Computed values

crystal  symmetry  system  method  calculated band gap [eV]  observed
magnesium metagermanate (MgGeO3)  P21/m  uniaxially strained by -3% along [010]  vdW-DF-cx  3.5  unstrained MgGeO3 (Pbca): optical gap = 5.68 eV (polycrystal, 295 K, diffuse reflectance)